DFT results

When ZrCl4 (zirconium chloride) [P2/c] (-2% uniaxial strain along [100]) is calculated with PBE+D3(BJ), the lowest zone-centre optic mode frequency (negative when imaginary) is 48.28 cm^-1, the average ε∞ is 3.398 and the static refractive index n(0) averaged over directions is 1.843.
We ran PET-MAD-S 1.6 (machine-learned potential) on LiLaPbP2 (lithium lanthanum lead phosphide) [Pmmm] (+1.5% uniaxial strain along [100]) and found that its total energy per atom referenced to zero strain is 1.487 meV atom⁻¹ and its tension-positive uniaxial stress is 1.397 GPa.
We ran PET-OMat-S (machine-learned potential) on Cs2NaCoF6 (cesium sodium cobalt fluoride) [Fm-3m] (-1.5% uniaxial strain along [111]) and found that its average volume per atom is 16.7 Å^3/atom.
When berlinite (AlPO4) [P3121] is calculated with LDA, the average volume per atom is 12.2 Å^3/atom. In experiments on it, the volume is 12.86 Å³/atom (diffraction).
When the Pd-Au-Ag-Zn compound Pd2AuAgZn2 [P-6m2] is calculated with GGA-PBE, the density of states within about 0.2 eV of the Fermi energy is 0.278 states/eV per atom.
We ran PET-OMat-S (machine-learned potential) on Sr2BiTaO6 (strontium bismuth tantalum oxide) [Pmm2] (at 8 GPa) and found that its average volume per atom is 15.6 Å^3/atom.
We ran GGA-PBEsol on a 2D form of ordered W0.5Mo0.5S2 (-0.75% biaxial strain in its plane) and found that its avg. NN distance rNN is 2.390 Å, its vertical distance between the top and bottom atoms is 3.144 Å, its shortest Mo–X distance (X in the first shell) is 2.389 Å and its distance from molybdenum to the furthest atom in its first coordination sphere is 2.393 Å.
We ran GGA-PBEsol on ordered Hf0.5Zr0.5N [P4/mmm] (+2% uniaxial strain along [100], other dimensions held) (remark: without LO-TO splitting) and found that its maximum zone-center phonon frequency (no LO-TO splitting) is 518 cm^-1.
We ran LDA on the Zr-Ga compound ZrGa2 [Fddd] (remark: doubtful: it includes the strain energy of another functional's geometry) and found that its E_form is -0.35 eV atom⁻¹.
When the Na-La-Ag compound NaLaAg10 [P6/mmm] is calculated with optB88-vdW (remark: doubtful: it includes the strain energy of another functional's geometry), the E_form is -0.07 eV atom⁻¹.
We ran GGA-PBEsol on BaSnZr2O6 (barium tin zirconium oxide) [P4/mmm] and found that its a is 4.162 Å, its unit-cell parameter c is 8.318 Å, its crystallographic density Dx is 6.159 g/cm³ and its avg. NN distance rNN is 2.246 Å.
We ran GGA-PBE on BaWO4 [Cmcm] and found that its theoretical direct band gap is 2.186 eV.
We ran MACE-MPA-0 (machine-learned potential) on Sn4C3Ge [Amm2] and found that its average volume per atom is 19.1 Å^3/atom.
When GeSiO4 [F-43m] is calculated with r²SCAN, the conduction-band effective mass is 0.50 m0.
When the Ti-Ta-Nb-Co compound TiTa2NbCo8 [P3m1] is calculated with vdW-DF-C09 (remark: doubtful: it includes the strain energy of another functional's geometry), the E_form is -0.28 eV atom⁻¹.
When cubic perovskite BaTiO3 is calculated with PBEsol+U (remark: doubtful), the directionally averaged hole effective mass (harmonic mean) is 1.143 m0.